Tl₂Te₃ [Cc] by B3LYP (remark: it relaxed far from the starting structure) → unit-cell parameter a 12.807 Å, unit-cell parameter b 7.493 Å, unit-cell edge length c 11.274 Å, β 123.72 degrees
CaV₂O₆ [C2/m] by B3LYP (remark: it relaxed far from the starting structure) → unit-cell parameter a 10.857 Å, unit-cell parameter b 3.652 Å, unit-cell edge length c 7.185 Å, β 100.27 degrees; vs lab value: a = 10.049, b = 3.671, c = 7.033 Å (powder XRD, on the paper's own axes)
chalcopyrite AgAlS₂ by AM05 → unit-cell parameter a 5.641 Å, unit-cell edge length c 10.486 Å; vs lab value: a = 5.707, c = 10.28 Å (chalcopyrite, 298 K)
NaBa₂Cu₃S₅ [C2/m] by LAK → unit-cell parameter a 16.741 Å, unit-cell parameter b 5.583 Å, unit-cell edge length c 10.544 Å, β 98.49 degrees
YbAl2 [Fd-3m] by MS2 → unit-cell parameter a 7.788 Å; vs lab value: a = 7.884 Å (powder XRD)
klockmannite CuSe by PBE → unit-cell parameter a 4.026 Å, unit-cell edge length c 17.555 Å; vs lab value: a = 3.94, c = 17.25 Å (klockmannite, approximately B18 type, subcell; superstructure a'=12a)
rock-salt LaS by PBEsol → unit-cell parameter a 5.805 Å; vs lab value: a = 5.84 Å (rock-salt)
Ba₂B₁₀O₁₇ [P-1] by BLYP (remark: it relaxed far from the starting structure) → unit-cell parameter a 6.866 Å, unit-cell parameter b 10.316 Å, unit-cell edge length c 10.410 Å, lattice angle α 74.84 degrees, β 82.35 degrees, γ 71.66 degrees
CaZn₂P₂ [P-3m1] by r2SCAN+D3 → unit-cell parameter a 3.989 Å, unit-cell edge length c 6.756 Å; vs lab value: a = 4.038, c = 6.836 Å (CaAl2Si2 type, X-ray diffraction)
MgCu2-type LuAl₂ by PBE+D3 → unit-cell parameter a 7.651 Å; vs lab value: a = 7.744 Å (powder XRD)
omega-WB₂ by revPBE+D3 → unit-cell parameter a 2.980 Å, unit-cell edge length c 13.938 Å; vs lab value: a = 2.981 Å (powder, 300 K, X-ray diffraction)
NaYbS₂ [R-3m] by optB86b-vdW → unit-cell parameter a 3.921 Å, unit-cell edge length c 19.677 Å; vs lab value: a = 3.904 Å (tabulated as the in-plane octahedron edge)
wurtzite MgTe by r2SCAN → unit-cell parameter a 4.582 Å, unit-cell edge length c 7.431 Å; vs lab value: a = 4.52, c = 7.33 Å (wurtzite)
KH₃Se₂O₆ [Pbcn] by PBEsol → unit-cell parameter a 15.985 Å, unit-cell parameter b 6.263 Å, unit-cell edge length c 6.331 Å
Heusler Pd₂TiIn by PBE+D3 → unit-cell parameter a 6.370 Å; vs lab value: a = 6.365 Å
orthorhombic NdFeO₃ by vdW-DF3-opt2 → unit-cell parameter a 5.639 Å, unit-cell parameter b 7.732 Å, unit-cell edge length c 5.420 Å; vs lab value: a = 5.589, b = 7.762, c = 5.449 Å (293 K, diffraction, on the paper's own axes)